Calculated properties

Ga<sub>3</sub>PAs<sub>2</sub> (P3m1) by HSE06@PBE → calculated min. direct gap 1.283 eV
Ba<sub>2</sub>ZrSnO<sub>6</sub> (Fm-3m) by LDA → ε<sub>s</sub> 24.1
ScGa<sub>3</sub>O<sub>6</sub> (P-3m1) by r2SCAN+rVV10 (remark: doubtful: it includes the strain energy of another functional's geometry) → ΔH<sub>f</sub> -2.56 eV/atom
Al2NAs (Pmn21) by GGA-PBE → near-Fermi-level density of states (DOS, window half-width ≈ 0.2 eV) 0.084 states/eV per atom
Ga<sub>3</sub>BSb<sub>4</sub> (R3m) by GGA-PBEsol → near-Fermi-level density of states (DOS, window half-width ≈ 0.2 eV) 0.038 states/eV per atom
Na<sub>4</sub>Au<sub>2</sub>SbAs (Amm2), +0.75% (100) biaxial strain by PET-OMAD-S (machine-learned potential) → V/N 23.9 A^3/atom
rock-salt InSb (Fm-3m) by r²SCAN → V/N 28.2 A^3/atom [measured: InSb (F-43m): volume = 33.98 Å³/atom (diffraction)]
Ta<sub>6</sub>GaPb (Pm-3) by LDA (VWN) → near-Fermi-level density of states (DOS, window half-width ≈ 0.2 eV) 1.422 states/eV per atom